Rb4AuBr2Cl (P2/m) by DFT (r2SCAN) -> volume 40.3 Å^3/atom
Co2Si (Fm-3m), +2% biaxial strain in the (001) plane by r2SCAN+rVV10 -> volume 12.1 Å^3/atom [experiment: unstrained Co2Si (Pnma): volume = 10.89 Å³/atom (diffraction)]